Computed values

DFT (PBEsol) run on 21R-SiC, +1.6% biaxial strain in the (10-10) plane finished: mean electron effective mass = 0.45 electron masses [lab value: unstrained SiC (phase not stated): electron mass = 0.6 m_e]
DFT (PBE) run on Al₄C₂Ge [R3m], at 3 GPa finished: calculated band gap = 0.00 eV
PBE+D3(BJ) run on InTaS₂Se₂ [Pm], +1% biaxial strain in the (100) plane finished: calculated smallest direct gap = 0.406 eV
GLLB-SC run on MgZn₅O₆ [P3m1], +1.6% biaxial strain in the (10-10) plane finished: hole mass (harmonic mean over directions) = 0.915 m_e
DFT (LDA) run on MoSeTe [P6̄m2], +1.2% biaxial strain in the (0001) plane finished: lowest optical phonon at the zone centre (negative if imaginary) = 30.62 cm⁻¹
DFT (LDA) run on PbSrHf2O6 [Amm2], on the lattice of BaSrHf2O6 finished: calculated band gap = 3.53 eV
DFT (PBEsol) run on NaNbO₂ [P6₃/mmc] finished: lattice constant a = 2.946 Å, lattice constant c = 11.51 Å, density = 5.674 g/cm³, mean distance to the nearest neighbour = 2.184 Å [lab value: a = 2.955, c = 11.647 Å (diffraction)]
rSCAN run on HfPbGe₂ [P4̄m2] finished: mean Fermi velocity = 4.121 10⁵ m/s
PET-OMAD-S+D3(BJ) (machine-learned potential) run on W₄S₅Se₃ [P3m1], -2% biaxial strain in the (0001) plane finished: energy relative to the unstrained cell = 13.54 meV/atom, mean in-plane stress, positive in tension = -6.429 GPa
DFT (PBEsol) run on HfCr₂N₃ [I4/mmm], on the lattice of HfTi2N3 finished: density of states within about 0.2 eV of the Fermi level = 0.404 states/eV per atom, spin polarisation near the Fermi level = 33.54 %, largest spin moment on one atom = 2.642 μB
DFT (PBEsol) run on Al₂PAs [R3m], +3% biaxial strain in the (0001) plane finished: lattice constant a = 4.060 Å, lattice constant c = 19.01 Å, density = 2.934 g/cm³, mean distance to the nearest neighbour = 2.414 Å, shortest distance from P to its first shell of neighbours = 2.374 Å, longest distance from P to its first shell of neighbours = 2.446 Å
DFT (LDA) run on AlB₂N₃ [Fmm2] finished: volume = 10.5 Å³ per atom
PBE+U run on Ba3V2O8 [R-3m] finished: formation energy = -3.05 eV per atom
DFT (PBEsol) run on Nb₃PtSi₄ [Pm] finished: formation energy = -0.50 eV per atom
Stillinger-Weber (force field) run on Cd₂STe [P3m1], -0.5% uniaxial strain along [11-20] finished: volume = 29.1 Å³ per atom
PBE+U run on Cs₃Fe₂F₇ [I4/mmm] finished: lattice constant a = 4.408 Å, lattice constant c = 23.10 Å
DFT (PBEsol) run on Pd₃Cd₃Sb₂ [Pm], +3% biaxial strain in the (010) plane, other dimensions held finished: mean distance to the nearest neighbour = 2.776 Å, shortest distance from Sb to its first shell of neighbours = 2.705 Å, longest distance from Sb to its first shell of neighbours = 3.352 Å
WC run on Nb₄FeS₈ [F4̄3m] (remark: doubtful: it includes the strain energy of another functional's geometry) finished: formation energy = -1.09 eV per atom
DFT (LDA) run on WMo2ReS8 [P-6m2] finished: density of states within about 0.4 eV of the Fermi level = 0.253 states/eV per atom
DFT (LDA) run on spinel Si₃N₄ finished: volume = 8.1 Å³ per atom [lab value: Si3N4 (P63/m): volume = 10.39 Å³/atom (200 K, diffraction)]
r2SCAN+rVV10 run on trigonal Te [P3121] (remark: without LO-TO splitting) finished: highest zone-center phonon frequency = 137 cm⁻¹ [lab value: highest zone-centre phonon = 141 cm⁻¹ (Raman at room temperature)]
HSEsol run on In₃Al₃N₅P [P3m1] finished: calculated band gap = 0.00 eV
DFT (PBEsol) run on Sn2Si3C2Ge3 [R3m], -2.4% biaxial strain in the (0001) plane finished: density of states within about 0.2 eV of the Fermi level = 0.247 states/eV per atom, energy relative to the unstrained cell = 9.668 meV/atom, mean in-plane stress, positive in tension = -2.815 GPa
DFT (r2SCAN) run on SnGePb₆ [P4̄2m], +0.75% biaxial strain in the (001) plane finished: volume = 38.7 Å³ per atom
DFT (PBE) run on MgGeP₂ [I4̄2d] finished: lowest optical phonon at the zone centre (negative if imaginary) = 106.0 cm⁻¹, mean electronic relative permittivity = 9.544, long-wavelength refractive index (mean over directions) = 3.089
MACE-MPA-0 (machine-learned potential) run on InAlCO [P6₃mc] (remark: without LO-TO splitting) finished: highest zone-center phonon frequency = 661 cm⁻¹
PW91 run on HfTi₃O₈ [P4̄m2] finished: volume = 12.3 Å³ per atom
DFT (LDA) run on α-Sn [Fd-3m], -1% biaxial strain in the (111) plane finished: density of states within about 0.2 eV of the Fermi level = 0.062 states/eV per atom, energy relative to the unstrained cell = 1.827 meV/atom, mean in-plane stress, positive in tension = -0.905 GPa
DFT (PBEsol) run on Cu2CdSnO4 [P-3m1], +2.4% biaxial strain in the (0001) plane finished: spin polarisation near the Fermi level = -37.52 %, largest spin moment on one atom = 0.179 μB, energy relative to the unstrained cell = 5.632 meV/atom, mean in-plane stress, positive in tension = 2.708 GPa
DFT (PBE) run on SrAl₂TiO₆ [P4/mmm] finished: volume = 10.1 Å³ per atom
DFT (PBE) run on rock-salt NaBr [Fm-3m] finished: mean electron effective mass = 0.32 electron masses
PBE+D3 run on GeSi₃C₃Sn [P3m1], +2.4% biaxial strain in the (11-20) plane finished: density of states within about 0.2 eV of the Fermi level = 0.157 states/eV per atom